Computed values

Fr2CsCuF6 [Fm-3m]
functional: DFT-r2SCAN
E_form: -2.53 eV per atom

WC-type NbN, at p = 7.5 GPa
functional: DFT-PBEsol
bulk elastic modulus: 370 GPa
experiment: NbN (hexagonal epsilon-NbN, P63/mmc) at ambient pressure: bulk modulus = 373.3 GPa (ceramic, 300 K, ultrasonic interferometry)

Ba1 Ca1 O6 Sc1 Ta1 [F-43m, No. 216]
functional: DFT-HSE06
remark: doubtful: it includes the strain energy of another functional's geometry
energy of mixing ΔE_mix (reference states: Ba2ScTaO6 and Ca2ScTaO6, both in space group Fm-3m): 10.25 meV/atom

B3 Ca4 La1 O10 [Cm, No. 8]
functional: DFT-r2SCAN
cell volume per atom: 12.9 A^3/atom
experiment: volume = 13.01 Å³/atom (diffraction)